DFT results

At the WC level, LaYSc2O6 [P3m1] shows an electron effective mass m* of 1.48 m₀.
According to GFN1-xTB (tight binding), ZrTi3O8 [P-4m2] has an electron effective mass m* of 1.15 m₀.
At the GGA-PBEsol level, zinc-blende Sn0.5Ge0.5 shows an average volume per atom of 28.6 Å³/atom.
According to SCAN, cubic zirconium(IV) oxide [Fm-3m] has an average volume per atom of 10.9 Å³/atom. In experiments on it, the volume is 11.34 Å³/atom (diffraction).
According to GGA-PBEsol, hexagonal lanthanum oxysulphide (uniaxially strained by +2.4% along [0001]) has a theoretical E_gap of 2.88 eV.
According to GGA-PBE, Pb7S4Se3 [R-3m] (ordered, space group R-3m, 43% unlike pairs) has a total energy minus that of the R-3m configuration in which 29% of pairs are unlike of -0.107 meV per atom.
At the PET-MAD-S 1.6 (machine-learned potential) level, In7N4P3 [R3m] shows a Hill shear modulus of 40.48 GPa, an aggregate Young's modulus Y (VRH) of 106.3 GPa, an elastic stiffness c11 of 156.9 GPa, an elastic stiffness c12 of 62.08 GPa, an elastic stiffness c13 of 57.43 GPa and an elastic stiffness c33 of 186.7 GPa.
According to MACE-MPA-0 (machine-learned potential), a sheet of BiSbSe3 (+1% biaxial strain in its plane) has an E_strain of 1.249 meV per atom and a mean in-plane 2D stress (positive = tensile) of 0.667 N/m.
At the PET-OMat-S (machine-learned potential) level, ordered Sc0.5In0.5N [P-3m1] shows a lowest ω_opt(Γ) (< 0 if imaginary) of 73.33 cm^-1.
According to GGA-PBE, bct elemental tin [I4/mmm] has a density of states within about 0.2 eV of the Fermi energy of 0.512 states/eV per atom and a ⟨vF⟩ of 15.85 10⁵ m/s.
At the RPBE level, YScInN3 [Cmmm] (remark: doubtful) shows a hole effective mass mh* harmonically averaged over directions of 0.252 m₀.
According to r²SCAN, Sc3AlN4 [P-43m] has an a-axis length of 4.756 Å, a mass per unit volume of 3.362 g cm⁻³, an average distance from each atom to its closest neighbor of 2.002 Å, a distance from scandium to the closest atom in its first coordination shell of 2.102 Å and a longest Sc–neighbour distance in the first coordination sphere of 2.102 Å.
According to GGA-PBE, a 2D sheet of WSSe (both in-plane lattice constants changed by +0.8%) has a theoretical E_gap of 1.58 eV.
According to r²SCAN, RuCo [Cmmm] (remark: doubtful: it includes the strain energy of another functional's geometry) has a formation energy from the elements of 0.30 eV per atom.
At the GGA-PBE level, Ti2InC MAX phase (biaxial ε∥ = +1.5%, (11-20) plane) shows a theoretical E_gap of 0.00 eV. As measured, unstrained Ti2InC (P63/mmc) has a band gap of 0 eV (a metal, no gap).
At the MACE-MPA-0 (machine-learned potential) level, TaVSe5 [I4mm] (at 1.5 GPa) shows an average volume per atom of 36.0 Å³/atom.